Computed values

Q: What does r2SCAN+U give for Mg13Ni10O24 [P-1] (temperature: 300)?
A: The Γ_4ph/Γ_total of heat-carrying phonons at 300 K (r2SCAN+U, BTE) is 3.1 % and the phonon mean free path at 50% cumulative lattice thermal conductivity at 300 K (BTE, r2SCAN+U) is 229.1 nm.

Task: estimate the r2SCAN+rVV10 result for a (11-20)-oriented surface of rhombohedral SnInGeAs [R3m].
Answer: ionization energy 4.76 eV

Q: What does ensemble Monte Carlo (on r2SCAN's valleys corrected by HSE06) give for rhombohedral MgLi4Te3 [R-3m] (bands: hse06, direction: fastest, kelvin: 300, field: 100, length: 50)?
A: The maximum electron drift velocity is 0.80 10⁷ cm/s, the field required for 90% of maximum electron velocity is 190 kV/cm, the electron drift velocity at 100 kV/cm is 0.51 10⁷ cm/s, the ensemble-averaged electron energy at a field strength of 100 kV/cm is 0.056 eV, the mean electron velocity over the first 50 nm of travel (E = 100 kV/cm) is 0.49 10⁷ cm/s and the μe along the field (Monte Carlo) is 65 cm² V⁻¹ s⁻¹.

Task: estimate the r²SCAN result for a (110)-oriented surface of tetragonal Be2PoTe [I-42d].
Answer: γ_surf 0.39 J m⁻²

Task: estimate the Boltzmann equation in PET-MAD, on a structure that the potential relaxed and DFT didn't result for tetragonal Rh2VLuSbAs [P-4m2] (temperature: 300).
Answer: κC/(κP + κC) at 300 K (phonon BTE, ML potential) 1.35 %, relative contribution of four-phonon processes to the scattering of heat-carrying modes at 300 K, from the Boltzmann transport equation with a machine-learned potential 3.4 %, κ-weighted median phonon MFP (MLIP, BTE, 300 K) 51.9 nm, κL along a at 300 K (MLIP, BTE) 7.24 W/mK, b-axis lattice thermal conductivity at 300 K (machine-learned interatomic potential, phonon BTE) 7.24 W/mK and κph ∥ c (300 K, BTE, ML potential) 5.69 W/mK

Q: What does PBEsol give for tetragonal ZnLaSi3 [I4mm]?
A: The theoretical density is 5.20 g cm⁻³, the energy above the lowest-energy combination of other phases is 97 meV per atom and the N(EF) is 0.36 per eV per atom.

Q: What does r²SCAN give for a (02-21)-oriented surface of rhombohedral FeCoBi2O6 [R3]?
A: The γ_surf is 1.05 J m⁻².

Q: What does Eliashberg theory (on r2SCAN's linear response, with PBEsol's spin-orbit correction) give for Hf4Zr2Mo2ON [I4/mmm] (spin-orbit: if heavy)?
A: The r2SCAN superconducting coherence length in the clean limit, including any spin-orbit correction is 10 nm, the spread of the SC gap Δ(k) over the FS (r2SCAN, incl. any SOC correction) is 66 % and the λep⟨(ħω)²⟩ in r²SCAN, including any correction for spin–orbit coupling is 459 meV².

Task: estimate the r²SCAN result for rhombohedral SnInAu2Li4 [R3m].
Answer: magnetic moment 0.00 Bohr magnetons per atom

Task: estimate the linear response in r2SCAN result for trigonal Ti4CP3 [P-3m1] (spin-orbit: if heavy).
Answer: electron-phonon coupling constant 0.29

Task: estimate the r²SCAN result for sinoite (disilicon dinitride oxide).
Answer: modulus of elasticity in shear 102 GPa and Young's modulus 244 GPa
Experimentally, Si2ON2 (Cmc21) has a shear modulus of 92 GPa (ceramic, hot-pressed) and a Young's modulus of 216.5 GPa (polycrystal, 100% dense, ultrasonic pulse-echo overlap and resonance).

Q: What does r2SCAN+rVV10 give for BiIn2Se4 [Imma]?
A: The volume per atom is 29.2 Å^3/atom.

Task: estimate the r2SCAN, of the electrons alone, at long wavelengths result for rhombohedral GaBe3CuO5 [R3m].
Answer: refractive index anisotropy (Δn) 0.254 and n 2.078

Task: estimate the PBEsol result for a (010)-oriented surface of alpha-titanium monoxide [C2/m].
Answer: γ_surf 1.35 J m⁻²

Task: estimate the r²SCAN result for TiWC2 [R-3m].
Answer: root mean square Fermi velocity 6.65 10⁵ m/s, Drude plasma frequency for E ∥ a 6.01 eV, b-axis plasma frequency 6.01 eV and plasma energy along the c direction 4.96 eV

Task: estimate the r2SCAN+U result for monoclinic VNi2O4F [C2/c].
Answer: largest site-resolved magnetic moment 1.71 μ_B, magnetization 0.00 T and magnetic energy difference ΔE = E_other − EFM (lowest-energy other order) -8 meV per magnetic atom

Q: What does r²SCAN give for K2LiAsO4 [Pbca]?
A: The theoretical density is 2.81 g cm⁻³, the energy above the lowest-energy combination of other phases is 57 meV per atom and the cohesion energy is 4.09 eV per atom.

Task: estimate the r²SCAN result for alpha-V3S.
Answer: spread of the SC gap Δ(k) over the FS (r2SCAN, incl. any SOC correction) 20 %, clean-limit London penetration depth (r2SCAN, with any spin-orbit correction) 129 nm, superconducting coherence length in the clean limit 28 nm, λep⟨(ħω)²⟩ in r²SCAN, including any correction for spin–orbit coupling 475 meV² and Allen-Dynes logarithmic average frequency ωln (r2SCAN, any SOC correction included) 23.8 meV

Task: estimate the G₀W₀@r2SCAN result for tetragonal GeBrCl2 [P4/mmm].
Answer: G0W0 band narrowing at the Fermi level (r2SCAN starting point) -33 %, occupied band width W_occ (G0W0 starting from r²SCAN) 10.20 eV and G0W0 quasiparticle weight at the Fermi level (r2SCAN starting point) 0.65

Task: estimate the r2SCAN, with independent particles result for trigonal Cu2LuLi2Te4 [P-3m1] (gap: HSE06, wavelength: 248, period: 100, width: 30, height: 150).
Answer: film refractive index at 248 nm 2.78 and k_film(248 nm) 2.03

Q: What does r2SCAN+D4 give for the (0001) surface of W2Si3As3SeS3 [P-6]?
A: The γ_surf is 0.12 J m⁻².

Task: estimate the DD-RSH-CAM with spin-orbit coupling result for tetragonal HgMgSi2As4 [I-4].
Answer: calculated band gap 1.56 eV

Task: estimate the r²SCAN result for a (102)-oriented surface of tetragonal BiMgBaH [P4/nmm].
Answer: γ_surf 0.43 J m⁻²

Q: What does HSEsol give for CdAlSiAs3 [C2221]?
A: The magnetic moment is 0.00 Bohr magnetons per atom.